Within PBEsol, Mg3CdS4 (P-43m) (-1.5% biaxial strain in the (111) plane) is found to have a low-frequency dielectric constant of 7.1.
trigonal ordered Mg0.5Zn0.5O (P3m1, no. 156) was studied in MACE-MPA-0+D3(BJ) (machine-learned potential), where its configurational energy (P-3m1 ordering taken as zero) equals -0.348 meV atom⁻¹.
Within PW91, a nanosheet of VHf2Se6 (under an in-plane biaxial strain of +1%) is found to have a mean density of states in a window of roughly ±0.2 eV centred on EF of 0.547 states/eV per atom, a spin polarisation of the electronic states near the Fermi level of 84.41 % and a maximum site-projected spin moment of 1.224 Bohr magnetons.
Within r2SCAN, hexagonal Co3Ti3Ge2Si (P-6, no. 174) is found to have a mean density of states in a window of roughly ±0.2 eV centred on EF of 0.697 states/eV per atom.
hexagonal TiNbN2 (P-6m2, no. 187) was studied in PET-OMAD-S (machine-learned potential), where its lowest q = 0 optical phonon frequency ν_opt (minus sign if imaginary) equals 198.5 cm⁻¹.
Within PBEsol, monoclinic Ni2Pd2GeSi3 (Pm, no. 6) (+0.5% isotropic strain within the (001) plane) is found to have a mean density of states in a window of roughly ±0.2 eV centred on EF of 0.321 states/eV per atom, an E_strain of 0.479 meV atom⁻¹ and an average in-plane normal stress (+ tensile, − compressive) of 1.211 GPa.
In experiments on GaSb (F-43m) at ambient pressure, the shear modulus is 34 GPa (polycrystal, 298 K) and the C12 is 40.4 GPa (single crystal, 298 K, adiabatic). In experiments on GaSb (cubic, F-43m) at ambient pressure, the C11 is 88.4 GPa (single crystal) and the C44 is 43.3 GPa (298 K). In experiments on GaSb (zincblende, F-43m) at ambient pressure, the Young's modulus is 88 GPa (isotropic polycrystal average). Within PBE+D3(BJ), zinc-blende GaSb (F-43m) (at 4 GPa) is found to have a modulus of rigidity (Hill average) of 32.57 GPa, a modulus of elasticity (Hill average) of 84.45 GPa, a C11 of 98.42 GPa, a C12 of 54.40 GPa and a C44 of 42.36 GPa.
Experimentally, unstrained InTe (Fm-3m) has a volume of 29.22 Å³/atom (diffraction). Within SevenNet-0 (machine-learned potential), InTe (Fm-3m) (-1% biaxial strain in the (001) plane) is found to have a cell volume per atom of 30.9 Å³/atom.
Within HSEsol, trigonal Ge2VBiS5 (P3m1, no. 156) is found to have a magnetic moment per atom of 0.22 μB/atom.
rhombohedral InAlO3 (R3c, no. 161) was studied in PBEsol, where its electron effective mass m* equals 0.28 m₀.
trigonal Ga2NAs (P3m1, no. 156) (-2.4% isotropic strain within the (0001) plane) was studied in PBE, where its calculated bandgap energy equals 0.00 eV.
Ge2SSe (Pmn21) was studied in rev-vdW-DF2, where its electron effective mass m* equals 0.28 m₀.